Calculated properties

compound	space group	case	measured	method	remark	average volume per atom [Å³/atom]
HfS2	Fd-3m	-	-	r²SCAN+D3(BJ)	-	22.4
Fe3YCa2O8	P4/mmm	-	-	PBEsol	doubtful	11.1
Ta2Na2Se3S	P3m1	biaxial ε∥ = -1%, (0001) plane	-	r2SCAN	-	19.2
TlAg8	I4/mmm	-	-	HSE06	-	18.5
Mn4W2GeSi	P4/mmm	-	-	BEEF-vdW	-	12.6
PbLa2I2	R-3m	biaxial ε∥ = -1%, (001) plane	-	r²SCAN+D3(BJ)	-	40.2
Ti5WMn4	P4/mmm	at 4 GPa	-	r2SCAN	-	13.3
Al2GaIn3P6	C222	-	-	PBEsol	-	22.7
Al5Pt3	C2/m	-	-	optPBE-vdW	-	15.8
Al4Pd3CoSr2	P-4m2	-	-	PET-OMat-S (machine-learned potential)	-	19.8
K5H4F	R-3m	-	-	vdW-DF	-	23.0
L12 Ni3Ge	Pm-3m	-	-	r2SCAN	-	11.0
AlPdZrLi	P4_2/mmc	-	-	rMS-RPBEl	-	16.4
Bi2ZnO4	C2/m	-	-	r2SCAN	-	15.3
Ga2In2B4AsP7	P1	P1 chemical order, 26% hetero-pairs	-	PBEsol	-	16.6
VBaS3	Pm-3m	-	VBaS3 (P63/mmc): volume = 22.06 Å³/atom (diffraction)	r2SCAN	doubtful	21.4
Al4CuCo5WTi	Pmmm	-	-	MACE-MPA-0 (machine-learned potential)	-	12.4
calcium ferrite-type Al2CaO4	Pnma	at a pressure of 12 GPa	Al2CaO4 (P21/c) at ambient pressure: volume = 12.76 Å³/atom (diffraction)	rigid-ion Morse (force field)	-	8.9
Ni7GeAs2	I4/mmm	-	-	r2SCAN	-	12.3
WZrCaO6	P312	-	-	PBEsol	-	13.4
GaInLi2Y4	R-3m	-	-	r2SCAN	-	24.7
TiIr	Pmma	-	TiIr (P4/mmm): volume = 15.21 Å³/atom (diffraction)	PBEsol	-	14.6
fluorite TiO2	Fm-3m	-	TiO2 (P42/mnm): volume = 10.40 Å³/atom (diffraction)	GFN1-xTB (tight binding)	-	9.0
C7H7ClO4	P-1	at a pressure of 0.5 GPa	C7H7ClO4 (P-1) at ambient pressure: volume = 10.36 Å³/atom (120 K, diffraction)	rVV10	-	9.7
B1 TiO	-	-	volume = 9.89 Å³/atom (diffraction)	PBEsol	-	9.5
Ga2O3	Ia-3	-	Ga2O3 (C2/m): volume = 10.44 Å³/atom (273 K, diffraction)	r2SCAN	-	10.0
Zn2HgMgTeSe3	Cm	biaxial ε∥ = +1.5%, (001) plane	-	HSE06	-	27.1
ZrPt2Se6	C2/m	+2.4% biaxial strain in the (001) plane	-	HSE06+D3	-	23.3
SnInAu6	Cmmm	-	-	r2SCAN	-	19.2
Al7Ni2Nb2Ta	Cm	+1.5% uniaxial deformation along [010]	-	PET-OMat-S (machine-learned potential)	-	15.4
AlCu5Ir	R3m	-	-	PBEsol	-	12.4
PtAl2Ti	P4/mmm	-	-	PET-OMat-S (machine-learned potential)	-	15.3